First-principles data

With rev-vdW-DF2, we obtain for BaAg2Zn (R-3m) a density of states N(E) averaged over approximately E_F ± 0.2 eV of 0.497 states/eV per atom and a mean Fermi velocity ⟨v_F⟩ of 6.089 10⁵ m/s.
Calculations on GaIn3P3Sb (R3m, rhombohedral) (-3% uniaxial strain along [1-100]) with DFT-PBEsol yield a theoretical bandgap energy of 0.00 eV.
In the lab, unstrained PtS2 (P-3m1) shows a volume of 18.26 Å³/atom (diffraction). Calculations on 1T-platinum disulphide (+1.5% biaxial strain in the (10-10) plane) with GFN1-xTB (tight binding) yield a volume per atom of 17.6 Å^3/atom.
With PET-OMAD-S+D3(BJ) (machine-learned potential), we obtain for Ca5Se4Te (I4/m, tetragonal) (-3% biaxial strain in the (001) plane, other dimensions held) an energy relative to the unstrained structure of 22.73 meV per atom and a mean in-plane stress (negative in compression) of -5.268 GPa.